First-principles data

C2GeTi4 in Cmcm was studied in DFT-r2SCAN, where its bulk modulus equals 186 GPa. RbCr3O8 in C2/m was studied in DFT-HSE06, where its volume equals 16.2 Å^3/atom. Within DFT-r2SCAN, tetragonal Ge2LaPt2 (spin-unpolarized) is found to have a volume of 19.5 Å^3/atom. Within derived from the RPA on the spins' coupling (on r2SCAN+U's orbitals), LuO4W in P2/c is found to have a ΔE_RPA = E(FM) − E(lowest antiparallel order) of 6 meV per magnetic atom. Within DFT-r2SCAN, the (131) surface of Th3GeSi in Cmmm is found to have a work function φ of 3.18 eV. B2GeNi5O10 in Pmc21 was studied in r2SCAN+U, where its volume equals 9.3 Å^3/atom. Within DFT-HSE06, Ga4O7Pb in Pmn21 is found to have a theoretical direct band gap of 5.01 eV and a theoretical energy gap including spin-orbit interaction of 4.29 eV. Within the RPA on the bulk modulus (on r2SCAN's orbitals), chalcopyrite CuAlS2 in I-42d is found to have a bulk modulus in the random-phase approximation of 81.1 GPa. Measurements on CuAlS2 (I-42d) find a bulk modulus of 99 GPa (300 K, X-ray diffraction under pressure).